DFT results

- BaSbO3 in R-3: HSE06 hybrid DFT lowest optical phonon at the zone centre (negative if imaginary) 14.80 cm⁻¹
- KLaS2 in No. 166, +1.5% axial strain in the [1-100] direction: SOGGA volume 28.1 Å³/atom [observed: unstrained KLaS2 (R-3m): volume 28.79 Å³/atom (300 K, diffraction)]
- SnGe5P6 in Cm: r2SCAN+D3(BJ) lowest optical phonon at the zone centre (negative if imaginary) 70.71 cm⁻¹
- PbSi3Ge4 in No. 160, (0001) biaxial strain, ε∥ = -2.25%, ε⊥ = 0: r2SCAN meta-GGA density of states within about 0.2 eV of the Fermi level 0.144 states/eV per atom, energy relative to the unstrained cell 12.61 meV/atom, mean in-plane stress, positive in tension -3.989 GPa
- LaZrSi3 in No. 194: DFT (PBEsol) density of states within about 0.2 eV of the Fermi level 0.249 states/eV per atom, shear modulus (Hill average) 68.96 GPa, Young's modulus (Hill average) 169.8 GPa, elastic constant C11 214.6 GPa, elastic constant C12 75.54 GPa, elastic constant C13 48.62 GPa
- Na2CaCl4 in C2/m: vdW-DF3-opt2 formation energy -2.23 eV/atom
- Ge2Sn4Se5Te in No. 156, under biaxial strain of -0.5% in the (11-20) plane: DFT (PBEsol) lowest optical phonon at the zone centre (negative if imaginary) 28.51 cm⁻¹
- chalcopyrite CuTlTe2, under biaxial strain of -1.5% in the (001) plane: PET-MAD-S 1.6 (machine-learned potential) volume 31.0 Å³/atom